Calculated properties

In experiments on Cu2CdSnS4 (I-42m), the band gap is 1.24 eV (stannite, 300 K, direct, average or recommended value). According to r²SCAN, stannite Cu₂CdSnS₄ (I4̄2m) has a computed largest gap near EF of 0.451 eV and a computed energy separation between the highest filled and lowest empty states of 0.314 eV. At the GGA-PBEsol level, ordered Hf₀.₅Zr₀.₅SiO₄ (I4̄m2) shows a computed largest gap near EF of 4.451 eV and a computed energy separation between the highest filled and lowest empty states of 4.451 eV. At the GGA-PBE level, a neutral P self-interstitial in Li₄BaP₂ (I4₁/amd) (simulation box of 28 atoms) shows a computed largest gap near EF of 0.524 eV and a computed energy separation between the highest filled and lowest empty states of 0.000 eV. Measurements on undoped GaP (cubic, F-43m) find a band gap of 2.26 eV (300 K). According to GGA-PBE, Te replacing P in GaP (substituted fraction x = 1/16) has a computed largest gap near EF of 1.345 eV and a computed energy separation between the highest filled and lowest empty states of 0.000 eV. According to HSE, ZnSb2O4 (P42/mbc) has a computed largest gap near EF of 3.816 eV and a computed energy separation between the highest filled and lowest empty states of 3.816 eV. In the lab, undoped Si3N4 (amorphous) shows a band gap of 5.0 eV (stoichiometric). According to PBEsol+D3(BJ), a neutral H interstitial in β-Si3N4 (P63/m) (28-atom cell) has a computed largest gap near EF of 3.947 eV and a computed energy separation between the highest filled and lowest empty states of 0.000 eV. At the r²SCAN level, I replacing Te in Cd₃TeS₂ (Cm) (substituted fraction x = 1/6) shows a computed largest gap near EF of 1.397 eV and a computed energy separation between the highest filled and lowest empty states of 0.000 eV. According to GGA-PBEsol, Hg substituting for Li (site 1 of 2) in Li2BaMgAsPO8 (P3) (16.7% Hg) has a computed largest gap near EF of 2.224 eV and a computed energy separation between the highest filled and lowest empty states of 0.078 eV. When undoped Ag2ZnGeS4 (tetragonal, I-42m) is measured, the band gap is 2.5 eV. At the DFT-LDA level, Ga replacing Ge in kesterite Ag₂ZnGeS₄ (I4̄) (substituted fraction x = 1/4) shows a computed largest gap near EF of 0.961 eV and a computed energy separation between the highest filled and lowest empty states of 0.000 eV. As measured, InGaP2 (alloy, F-43m) has a band gap of 1.9 eV (295 K). At the TPSS level, chalcopyrite InGaP2 (I-42d) shows a computed largest gap near EF of 1.330 eV and a computed energy separation between the highest filled and lowest empty states of 1.330 eV. At the DFT-LDA level, ordered GaSe₀.₆₂₅S₀.₃₇₅ (P3m1) shows a computed largest gap near EF of 0.588 eV and a computed energy separation between the highest filled and lowest empty states of 0.588 eV. In the lab, Mg0.5Zn0.5O (alloy) shows a band gap of 4.5 eV (film). According to HSE, MgZnO2 (P-4m2) has a computed largest gap near EF of 3.564 eV and a computed energy separation between the highest filled and lowest empty states of 3.564 eV.